Simulation summary

formula	space group	method	V/N [Å³/atom]	experiment
face-centered cubic K	-	r2SCAN+D4	75.7	K (Im-3m): volume = 72.23 Å³/atom (78 K, diffraction)
B2 NiAl	Pm-3m	DFT (LDA)	11.4	volume = 11.96 Å³/atom (diffraction)
CdHfO3	R3c	MACE-MPA-0 (machine-learned potential)	13.0	-
OTl2	R-3m	SevenNet-l3i5+D3(BJ) (machine-learned potential)	23.1	volume = 22.51 Å³/atom (diffraction)
MoS3SeSn	Pm	PBE+D3(BJ)	20.6	-
Al7Ga	Fm-3m	DFT-PBE	16.7	-
BeGa2O4	P21/m	MACE-MPA-0 (machine-learned potential)	11.6	-
PtSeTe	P3m1	PBE+D3(BJ)	21.8	-